Calculated properties

TiNbAlC (P-6m2), +2% uniaxial strain along [0001] by GGA-PBEsol => mean transverse normal strain -0.412 %
rock salt germanium monosulfide (Fm$\bar{3}$m), at 2 GPa by GGA-PBEsol => V/N 18.4 Å^3/atom [measured: GeS (Pnma) at ambient pressure: volume = 20.48 Å³/atom (diffraction)]
TiTaO4 (Pnc2), on the lattice of ScTaO4 by GGA-PBEsol => net magnetization 0.17 Bohr magnetons per atom
Mg2CdZn3O6 (P3m1), +2% biaxial strain in the (11-20) plane, other dimensions held by HSE06@PBE => calculated minimum direct band gap 2.555 eV
hexagonal LiVNBr (P$\bar{6}$m2) by PBE+D3(BJ) => V/N 12.4 Å^3/atom
Ta3Nb2N5 (Amm2), -1% biaxial strain in the (001) plane by PET-OMAD-S (machine-learned potential) => E(ε) − E(0) 4.758 meV/atom, average of the two in-plane principal stresses (tension taken as positive) -7.108 GPa
WO3 (Pm-3m), -3% uniaxial strain along [110], other dimensions held by revPBE => calculated bandgap 0.68 eV [measured: unstrained WO3 (phase not stated): band gap = 2.6 eV (direct)]
tetragonal Hf$_2$ZrNbO$_8$ (I$\bar{4}$2m) by GGA-PBEsol (remark: doubtful) => mean density of states in a window of roughly ±0.4 eV centred on E$_F$ 0.331 states/eV per atom
monoclinic LuYTa$_2$O$_8$ (C2) by MACE-MPA-0 (machine-learned potential) => formation energy from the elements -3.44 eV per atom
AlB2-type niobium diboride (P6/mmm), at 10 GPa by rSCAN => mean density of states in a window of roughly ±0.2 eV centred on E$_F$ 0.314 states/eV per atom, average v$_F$ 8.832 10⁵ m/s
monoclinic ordered CuIn$_{0.75}$Ga$_{0.25}$O$_2$ (P2/m), +3% uniaxial strain along [100] by LDA => calculated bandgap 0.21 eV
hexagonal silica (P6$_4$22), -3.6% biaxial strain in the (11-20) plane, other dimensions held by PBE0@PBE => calculated bandgap 8.44 eV [measured: unstrained SiO2 (phase not stated): band gap = 9.0 eV (300 K)]